Task: estimate the LDA result for BiTe (P-3m1) (under biaxial strain of +1.2% in the (0001) plane).
Answer: cell volume per atom 33.5 Å³/atom
In the lab, unstrained BiTe (P-3m1) shows a volume of 33.94 Å³/atom (diffraction).

Q: What does PET-OMat-S (machine-learned potential) give for YNiAl (P-62m)?
A: The cell volume per atom is 18.2 Å³/atom.

Task: estimate the PET-OMAD-S (machine-learned potential) result for ScInN₂ (C2/m).
Answer: cell volume per atom 11.9 Å³/atom

Q: What does PBE give for LuMnSi (Pnma)?
A: The cell volume per atom is 17.4 Å³/atom.
Experimentally, it has a volume of 17.65 Å³/atom (diffraction).

Task: estimate the PET-MAD-S 1.6+D3(BJ) (machine-learned potential) result for Ga₃SeS₂ (C2/m) (under biaxial strain of -0.8% in the (010) plane).
Answer: cell volume per atom 22.1 Å³/atom

Task: estimate the rigid-ion Morse (force field) result for ilmenite-type MgSnO₃ (R-3).
Answer: cell volume per atom 11.5 Å³/atom

Q: What does MACE-MPA-0 (machine-learned potential) give for Zr₃GeO₈ (I-42m)?
A: The cell volume per atom is 11.4 Å³/atom.
Measurements on it find a volume of 10.91 Å³/atom (diffraction).

Task: estimate the MACE-MPA-0 (machine-learned potential) result for Hf₂ZrSnO₈ (C2/m).
Answer: cell volume per atom 11.1 Å³/atom

Q: What does EAM (force field) give for hcp Ag (under biaxial strain of -1.5% in the (0001) plane)?
A: The cell volume per atom is 16.8 Å³/atom.
In experiments on unstrained Ag (P63/mmc), the volume is 17.81 Å³/atom (diffraction).

Q: What does SevenNet-0 (machine-learned potential) give for NaLiTa₂O₆ (Cmmm)?
A: The cell volume per atom is 11.9 Å³/atom.

Task: estimate the PET-OMat-S (machine-learned potential) result for ReIrCu₂N₆ (R-3).
Answer: cell volume per atom 10.5 Å³/atom

Task: estimate the PET-OMAD-S (machine-learned potential) result for GaAl₂P₂As (P3m1).
Answer: cell volume per atom 21.1 Å³/atom

Task: estimate the revPBE result for PbZnSeTe (Fmmm) (at 4 GPa).
Answer: cell volume per atom 25.9 Å³/atom

Task: estimate the SevenNet-0 (machine-learned potential) result for Sr₂HfTiO₆ (Pmm2).
Answer: cell volume per atom 13.4 Å³/atom

Task: estimate the PBE result for TaAs (I4₁md) (under biaxial strain of -2.25% in the (001) plane).
Answer: cell volume per atom 17.3 Å³/atom

Q: What does PET-OMAD-S (machine-learned potential) give for Cd₂TiSnO₆ (R3) (under biaxial strain of -2% in the (0001) plane)?
A: The cell volume per atom is 12.2 Å³/atom.

Task: estimate the r2SCAN result for In₅Al₃N₈ (P1).
Answer: cell volume per atom 13.4 Å³/atom

Task: estimate the PBEsol result for WTaFe₂ (Fm-3m).
Answer: cell volume per atom 13.5 Å³/atom

Task: estimate the PBEsol result for VMoN₂ (Pmm2).
Answer: cell volume per atom 9.2 Å³/atom

Q: What does PBEsol give for vacancy-ordered double perovskite Rb₂SnCl₆?
A: The cell volume per atom is 28.5 Å³/atom.
Experiment gives it a volume of 28.94 Å³/atom (diffraction).

Q: What does r2SCAN+rVV10 give for PbCdS₂ (I4/mcm)?
A: The cell volume per atom is 22.3 Å³/atom.

Q: What does PBE give for K2NaAlF6 (Fm-3m) (+0.75% biaxial strain in the (111) plane)?
A: The cell volume per atom is 14.2 Å³/atom.
Measurements on unstrained K2NaAlF6 (Fm-3m) find a volume of 13.36 Å³/atom (diffraction).

Q: What does PBEsol give for Al4PAs3 (Amm2)?
A: The cell volume per atom is 22.2 Å³/atom.

Task: estimate the SevenNet-l3i5+D3(BJ) (machine-learned potential) result for CsRbSnF₆ (P-3m1) (P-3m1 configuration, 100% heteroatomic pairs).
Answer: cell volume per atom 18.6 Å³/atom

Q: What does PBEsol give for Cd3Te3O10 (P21)?
A: The cell volume per atom is 14.6 Å³/atom.

Q: What does PBE give for Ta₂NbN₃ (P-6) (under biaxial strain of +1% in the (10-10) plane)?
A: The cell volume per atom is 11.7 Å³/atom.

Task: estimate the PBE result for Cr₄GaAlC₂ (P-6m2) (under biaxial strain of -1% in the (0001) plane).
Answer: cell volume per atom 11.0 Å³/atom

Task: estimate the PET-OMAD-S (machine-learned potential) result for PbSi₃CGe₃ (Pmm2) (under biaxial strain of +2% in the (100) plane).
Answer: cell volume per atom 19.7 Å³/atom

Q: What does rVV10 give for Ge2Y2Te5 (P-3m1)?
A: The cell volume per atom is 32.2 Å³/atom.

Q: What does PET-OMat-S (machine-learned potential) give for Ca2RuO4 (Cmce) (+2% biaxial strain in the (001) plane)?
A: The cell volume per atom is 12.9 Å³/atom.
Experimentally, unstrained Ca2RuO4 (Pbca) has a volume of 12.69 Å³/atom (diffraction).

Task: estimate the SevenNet-l3i5 (machine-learned potential) result for Ca₃In₂ (P4/mbm).
Answer: cell volume per atom 32.1 Å³/atom

Task: estimate the PET-MAD-S 1.6 (machine-learned potential) result for InScAlN3 (P3m1).
Answer: cell volume per atom 10.7 Å³/atom